[SevenNet-0 (machine-learned potential)] NbNCl [Pmn21] (remark: without LO-TO splitting): highest zone-center phonon frequency = 556 cm⁻¹
[EAM (force field)] WMo [Cmmm, No. 65], +2% equibiaxial strain in (010) (remark: without LO-TO splitting): highest zone-center phonon frequency = 250 cm⁻¹
[PET-OMAD-S (machine-learned potential)] CaLa2Sc [P-3m1] (remark: without LO-TO splitting): highest zone-center phonon frequency = 150 cm⁻¹
[GGA-PBE] delta-WN [P-6m2, No. 187], -0.8% [1-100] uniaxial strain (remark: without LO-TO splitting): highest zone-center phonon frequency = 459 cm⁻¹
[MACE-MPA-0 (machine-learned potential)] CuCd4As3 [P-6m2, No. 187] (remark: doubtful: it relaxed to a cell whose proportions differ from the given one's by over 8%; without LO-TO splitting): highest zone-center phonon frequency = 153 cm⁻¹
[PET-OMAD-S (machine-learned potential)] TaNbN2 [Cm, No. 8] (remark: without LO-TO splitting): highest zone-center phonon frequency = 583 cm⁻¹
[SevenNet-0 (machine-learned potential)] In2SeS, sheet, +2% biaxial strain in its plane (remark: without LO-TO splitting): highest zone-center phonon frequency = 256 cm⁻¹
[r²SCAN] zinc-blende CuI (remark: without LO-TO splitting): highest zone-center phonon frequency = 130 cm⁻¹ [measured: highest zone-centre phonon = 126 cm⁻¹ (300 K, inelastic neutron scattering)]